Measurements on BaTiO3 (tetragonal, P4mm) find a band gap of 3.3 eV. PBEsol gives rhombohedral BTO a theoretical widest gap near the Fermi level of 2.328 eV and a theoretical gap between filled and empty levels of 2.328 eV.
HSE06 predicts that Sb_Se (site 3 of 3) in ordered In0.25Ga0.75Se0.75S0.25 (P3m1) (1 in 12) (remark: doubtful) has a theoretical widest gap near the Fermi level of 0.745 eV, a net spin moment of the cell of 0.500 μB and a largest spin moment on one atom of 0.122 μB.
In experiments on undoped CsBr (Pm-3m), the band gap is 7.3 eV. PBEsol gives Se_Br in CsCl-type cesium bromide (1 in 16) a theoretical widest gap near the Fermi level of 3.506 eV and a theoretical gap between filled and empty levels of 0.000 eV.
r2SCAN predicts that C_N (next to 3 Al and 3 Sc) in Sc2YAl2N5 (R-3m) (5% C) has a theoretical widest gap near the Fermi level of 0.680 eV and a theoretical gap between filled and empty levels of 0.000 eV.
HSE06@PBE gives V_Se⁰ (site 2 of 7) in ordered GaSe0.875S0.125 (P3m1) (48-atom cell) a theoretical widest gap near the Fermi level of 0.934 eV and a theoretical gap between filled and empty levels of 0.934 eV.
r²SCAN+rVV10 predicts that Al_Ni in ilmenite nickel(II) titanate (1 in 8) has a theoretical widest gap near the Fermi level of 1.994 eV and a theoretical gap between filled and empty levels of 0.000 eV.
PBEsol+D3 predicts that zinc metasilicate (R32) has a theoretical widest gap near the Fermi level of 3.205 eV and a theoretical gap between filled and empty levels of 3.205 eV.
HSE06@PBE gives O_i⁰ in Si2GeO6 (C2) (36-atom cell) a theoretical widest gap near the Fermi level of 5.791 eV and a theoretical gap between filled and empty levels of 5.791 eV.
Experiment gives OsSi (P213) a band gap of 0.34 eV (direct). r2SCAN gives FeSi-type osmium monosilicide (P2_13) a theoretical widest gap near the Fermi level of 0.629 eV and a theoretical gap between filled and empty levels of 0.629 eV.
HSE06 gives ordered Sc0.8In0.2N (R-3m) a theoretical widest gap near the Fermi level of 1.480 eV and a theoretical gap between filled and empty levels of 1.480 eV.
HSE06@PBE predicts that V_Se⁰ in ordered Mg0.5Zn0.5S0.75Se0.25 (P3m1) (32-atom cell) has a theoretical widest gap near the Fermi level of 2.056 eV and a theoretical gap between filled and empty levels of 2.056 eV.
HSE06@PBE gives N_O (site 2 of 3) in thortveitite-type indium disilicate (14.3% N) (remark: doubtful) a theoretical widest gap near the Fermi level of 2.219 eV.
optB86b-vdW predicts that V_As⁰ (site 3 of 3) in ordered AlP0.5As0.5 (Cm) (48-atom cell) (remark: doubtful: the moment doesn't fit the electron count, so bands are partly filled on this k-mesh) has a theoretical widest gap near the Fermi level of 0.533 eV and a theoretical gap between filled and empty levels of 0.000 eV.
HSE06@PBE gives Cd5HgTe6 (P3m1) a theoretical widest gap near the Fermi level of 1.128 eV and a theoretical gap between filled and empty levels of 1.128 eV.
In the lab, InGaO3 (β-Ga2O3 type, C2/m) shows a band gap of 3.3 eV (approximate). PBE0@PBE predicts that InGaO3 (Cm) has a theoretical widest gap near the Fermi level of 3.753 eV and a theoretical gap between filled and empty levels of 3.753 eV.
LDA gives ordered Sc0.6Al0.4N (C2/m) a theoretical widest gap near the Fermi level of 0.488 eV and a theoretical gap between filled and empty levels of 0.488 eV.
r2SCAN gives Mg_Zn (next to 3 S and 1 Se) in ordered ZnSe0.5S0.5 (P3m1) (1 in 16) a theoretical widest gap near the Fermi level of 2.111 eV and a theoretical gap between filled and empty levels of 2.111 eV.
LDA predicts that S_i⁰ in ordered Mg0.75Zn0.25S0.5Te0.5 (Cmm2) (32-atom cell) has a theoretical widest gap near the Fermi level of 1.713 eV and a theoretical gap between filled and empty levels of 1.713 eV.
r²SCAN+D4 predicts that ordered Cd0.5Mg0.5S (P3m1) has a theoretical widest gap near the Fermi level of 2.525 eV and a theoretical gap between filled and empty levels of 2.525 eV.
HSE06@PBE gives C_i⁰ in HfSiC2 (R3m) (under +2.25% of biaxial strain in the (0001) plane (on the ordered crystal's own axes), 28-atom cell) (remark: doubtful) a theoretical widest gap near the Fermi level of 0.704 eV.
In experiments on undoped ZrO2 (tetragonal, P42/nmc), the band gap is 5.8 eV. rev-vdW-DF2 predicts that Zr_i⁰ in tetragonal zirconium dioxide (24-atom cell) has a theoretical widest gap near the Fermi level of 1.993 eV and a theoretical gap between filled and empty levels of 1.297 eV.
r²SCAN+rVV10 predicts that Ga substituting for Si (site 3 of 5) in Ge3Si5 (P3m1) (1 in 20) has a theoretical widest gap near the Fermi level of 0.334 eV and a theoretical gap between filled and empty levels of 0.000 eV.
HSE06@PBE predicts that Ca2NI (R-3m) has a theoretical widest gap near the Fermi level of 3.479 eV and a theoretical gap between filled and empty levels of 3.479 eV.
r2SCAN predicts that GaAlNP (P3m1) has a theoretical widest gap near the Fermi level of 0.272 eV and a theoretical gap between filled and empty levels of 0.000 eV.
WC predicts that V_N⁰ (site 1 of 2) in phenacite-type germanium nitride (28-atom cell) has a theoretical widest gap near the Fermi level of 0.397 eV and a theoretical gap between filled and empty levels of 0.000 eV.
LDA predicts that V_O⁰ (site 2 of 2) in Li2TaSbO6 (R3) (40-atom cell) has a theoretical widest gap near the Fermi level of 1.689 eV and a theoretical gap between filled and empty levels of 1.689 eV.
HSE06 predicts that ordered Sn0.25Si0.25Ge0.5 (P1) has a theoretical widest gap near the Fermi level of 0.770 eV and a theoretical gap between filled and empty levels of 0.770 eV.
revPBE gives Ga_Sn in ordered Sn0.25Si0.75C (P-43m) (1 in 4) a theoretical widest gap near the Fermi level of 1.738 eV and a theoretical gap between filled and empty levels of 0.000 eV.
r²SCAN+rVV10 predicts that Se_Cl (site 6 of 6) in ordered IrCl1.5Br1.5 (Pm) (1 in 12) (remark: doubtful) has a theoretical widest gap near the Fermi level of 0.800 eV.
r2SCAN gives V_Zn⁰ in BaZnAsF (P4/nmm) (32-atom cell) (remark: doubtful: the moment doesn't fit the electron count, so bands are partly filled on this k-mesh) a theoretical widest gap near the Fermi level of 0.801 eV and a theoretical gap between filled and empty levels of 0.000 eV.
RPBE gives As_Se (site 2 of 2) in TlGaTeSe (Ama2) (1 in 8) a theoretical widest gap near the Fermi level of 0.452 eV and a theoretical gap between filled and empty levels of 0.000 eV.
PBE0 gives O_i⁰ in ordered Na0.5Li1.5S (Fd-3m) (24-atom cell) a theoretical widest gap near the Fermi level of 3.197 eV, a theoretical gap between filled and empty levels of 0.697 eV, a net spin moment of the cell of 2 μB and a largest spin moment on one atom of 0.362 μB.